{"formula": "cubic ordered Mg0.25Cd0.75S", "sg": "P-43m", "xc": "HSE06", "remark": "doubtful: it includes the strain energy of another functional's geometry", "formation enthalpy [eV per atom]": -0.94}
{"formula": "trigonal BaInBi", "sg": "P3m1", "xc": "rSCAN", "CBM effective mass [m_e]": 0.18}
{"formula": "monoclinic Ga4N2PAs", "sg": "Pm", "xc": "r2SCAN", "lowest Γ-point phonon frequency excluding acoustic modes (imaginary reported as negative) [cm⁻¹]": 69.21}
{"formula": "ScZr3", "sg": "P4/mmm", "xc": "r²SCAN+SOC", "DOS within ~0.2 eV of E_F [states/eV per atom]": 1.439, "average Fermi velocity [10⁵ m/s]": 2.519}
{"formula": "cubic HfPd2Sn", "sg": "Fm-3m", "case": "with the lattice vectors of LiPd2Sn", "xc": "HISS+SOC", "lowest Γ-point phonon frequency excluding acoustic modes (imaginary reported as negative) [cm⁻¹]": 141.8}
{"formula": "monoclinic Hf2ZrSnSe8", "sg": "C2/m", "xc": "BEEF-vdW", "calculated bandgap [eV]": 0.00}
{"formula": "monoclinic In4Al3P6Sb", "sg": "Cm", "xc": "PBEsol", "calculated smallest valence-to-conduction band gap at the same k-point [eV]": 0.996}
{"formula": "cubic LuNi4Au", "sg": "F-43m", "xc": "PBEsol", "DOS within ~0.2 eV of E_F [states/eV per atom]": 1.071}
{"formula": "Mg7In", "sg": "P-6m2", "xc": "PET-MAD-S 1.6 (machine-learned potential)", "formation enthalpy [eV per atom]": -0.05}
{"formula": "monoclinic zirconium(IV) molybdate", "sg": "C2/c", "case": "-2.4% uniaxial deformation along [010]", "xc": "B1WC", "calculated smallest valence-to-conduction band gap at the same k-point [eV]": 4.365}
{"formula": "cubic MgNi3B", "sg": "Pm-3m", "xc": "r2SCAN", "unit cell dimension a [angstrom]": 3.826, "calculated density [g/cm^3]": 6.264, "⟨d_NN⟩ [angstrom]": 2.071}
{"formula": "Co2HfGe2", "sg": "I4/mmm", "xc": "mBEEF", "DOS within ~0.2 eV of E_F [states/eV per atom]": 0.437}
{"formula": "AgIn2Sn", "sg": "P4mm", "xc": "LDA", "remark": "doubtful", "average Fermi velocity [10⁵ m/s]": 8.324}
{"formula": "Hf3ZrS8", "sg": "P-3m1", "xc": "HSE06+D3(BJ)", "cell volume per atom [Å³/atom]": 21.3}
{"formula": "cubic HgPt3Al8", "sg": "Pm-3m", "xc": "HSE06", "compression modulus [GPa]": 100}
{"formula": "Ag2GeS2Te", "sg": "Cmc21", "case": "+3% shear strain between [010] and [001]", "xc": "r2SCAN", "remark": "without LO-TO splitting", "highest phonon wavenumber at q = 0 (without LO–TO splitting) [cm⁻¹]": 394}
{"formula": "ZrPbTe", "sg": "P4/nmm", "xc": "r2SCAN", "DOS within ~0.2 eV of E_F [states/eV per atom]": 0.282}
{"formula": "tetragonal PtRhB2", "sg": "I-4m2", "case": "under an applied pressure of 4.5 GPa", "xc": "PBEsol+DMFT", "highest long-lived on-site d-electron moment in the paramagnetic (PM) phase [μB]": 0.100, "maximum instantaneous local moment of a d shell [μB]": 1.250, "m*/m_band": 1.090}
{"formula": "triclinic ZnAlGaSe2STe", "sg": "P1", "xc": "optB88-vdW", "CBM effective mass [m_e]": 0.18}
{"formula": "rhombohedral strontium fluorotitanate", "sg": "R-3m", "xc": "HSE06", "calculated smallest valence-to-conduction band gap at the same k-point [eV]": 6.708}
{"formula": "hexagonal RbNaSc2S4", "sg": "P-6m2", "xc": "r2SCAN", "cell volume per atom [Å³/atom]": 22.3}
{"formula": "rhombohedral Ga3B2P5", "sg": "R3m", "case": "with the lattice vectors of Ga3B2As5", "xc": "PBEsol", "calculated smallest valence-to-conduction band gap at the same k-point [eV]": 0.546}
{"formula": "CoGe2", "sg": "Cmce", "case": "+5.4% shear strain between [001] and [100]", "xc": "CHGNet 0.3.0 (machine-learned potential)", "E(ε) − E(0) [meV atom⁻¹]": 0.269, "shear stress [GPa]": 0.066}
{"formula": "YVS4", "sg": "P-1", "case": "at 2 GPa", "xc": "HSE06+D3", "remark": "without LO-TO splitting", "highest phonon wavenumber at q = 0 (without LO–TO splitting) [cm⁻¹]": 561}
{"formula": "monoclinic Sn5GeSi3C", "sg": "Cm", "case": "under an applied pressure of 1 GPa", "xc": "HSE06", "DOS within ~0.2 eV of E_F [states/eV per atom]": 0.027}
{"formula": "33R-SiC", "sg": "R3m", "case": "-1.5% biaxial strain in the (0001) plane", "xc": "PET-OMat-S (machine-learned potential)", "E(ε) − E(0) [meV atom⁻¹]": 8.874, "mean in-plane stress σ_∥ (positive = tensile) [GPa]": -9.285}
{"formula": "monoclinic Mo2ReS5Te", "sg": "Cm", "xc": "r²SCAN+D3(BJ)", "average distance between Mo and its 6 nearest neighbours [angstrom]": 2.438}
{"formula": "CaYPdAg", "sg": "F-43m", "xc": "MACE-MPA-0 (machine-learned potential)", "lowest Γ-point phonon frequency excluding acoustic modes (imaginary reported as negative) [cm⁻¹]": 54.31}
{"formula": "hexagonal zinc monosulfide", "sg": "P63mc", "xc": "HSE06", "unit cell dimension a [angstrom]": 3.836, "lattice parameter c [angstrom]": 50.13, "calculated density [g/cm^3]": 4.053, "⟨d_NN⟩ [angstrom]": 2.349, "shortest Zn–neighbor distance in the first coordination shell [angstrom]": 2.349, "maximum distance from Zn to its first-shell neighbors [angstrom]": 2.352, "observed": "a = 3.82, c = 50.08 Å (16-layer polytype, diffraction); ZnS (phase not stated): density 4.09 g/cm³ (300 K)"}
{"formula": "tetragonal Lu2SiSe", "sg": "P4/mmm", "xc": "r2SCAN", "formation enthalpy [eV per atom]": -1.38}
{"formula": "Ba2La4SO7", "sg": "R3m", "case": "+4.5% biaxial strain in the (0001) plane", "xc": "r2SCAN", "remark": "without LO-TO splitting", "highest phonon wavenumber at q = 0 (without LO–TO splitting) [cm⁻¹]": 437}
{"formula": "Cd2Hg2Zn3Te7", "sg": "R3m", "xc": "r2SCAN", "lowest Γ-point phonon frequency excluding acoustic modes (imaginary reported as negative) [cm⁻¹]": 15.09}